First-principles data

Calculations on Ti6CoS2 in P-62m with MACE-MPA-0 (machine-learned potential) yield a cell volume per atom of 14.4 A^3/atom.
Calculations on triclinic C$_7$Cr$_3$Mo$_3$N$_5$W$_6$ in P1 with r2SCAN (remark: doubtful: the cells may be in different spin or electronic states, so their differences needn't come from the stated change) yield a cell volume per atom of 9.8 A^3/atom.
With MACE-MPA-0 (machine-learned potential), we obtain for orthorhombic Co$_6$MnMo in Amm2 a cell volume per atom of 11.4 A^3/atom.
With PBEsol, we obtain for Ni6SnTe2 in I4mm a cell volume per atom of 14.8 A^3/atom.
With PBEsol, we obtain for cubic MgPdPtZr in F$\bar{4}$3m a cell volume per atom of 16.9 A^3/atom.
With r2SCAN, we obtain for monoclinic BaIn$_4$P$_4$Sr in P2/m a cell volume per atom of 27.3 A^3/atom.
Calculations on Sc6Ru3Ir2 in Immm with PBEsol yield a cell volume per atom of 17.3 A^3/atom.
Calculations on orthorhombic Ba$_2$O$_3$Sr in Immm with rigid-ion Morse (force field) yield a cell volume per atom of 19.5 A^3/atom.
With PBEsol, we obtain for ThS2 in Fm-3m a cell volume per atom of 23.9 A^3/atom. Experimentally, ThS2 (Pnma) has a volume of 22.25 Å³/atom (diffraction).
Calculations on cubic AuPt$_4$Sc in F$\bar{4}$3m with SCAN+rVV10 yield a cell volume per atom of 16.4 A^3/atom.
Calculations on orthorhombic Al$_2$Ni$_{10}$SSe$_3$ in Amm2 with r2SCAN+rVV10 yield a cell volume per atom of 14.1 A^3/atom.
With HSE06, we obtain for A15 Mo$_3$Pt in Pm$\bar{3}$n a cell volume per atom of 15.3 A^3/atom. When it is measured, the volume is 15.50 Å³/atom (diffraction).
Calculations on orthorhombic Rh$_3$TiZr$_2$ in Immm with PBEsol yield a cell volume per atom of 16.6 A^3/atom.
Calculations on ZnCdSn2As4 in I-4 with r2SCAN yield a cell volume per atom of 26.8 A^3/atom.
With HSE06, we obtain for monoclinic AsO$_6$SbSc$_2$ in Pm a cell volume per atom of 14.7 A^3/atom.
With PBEsol, we obtain for monoclinic Ga$_2$OY$_4$ in P2$_1$/m a cell volume per atom of 23.5 A^3/atom.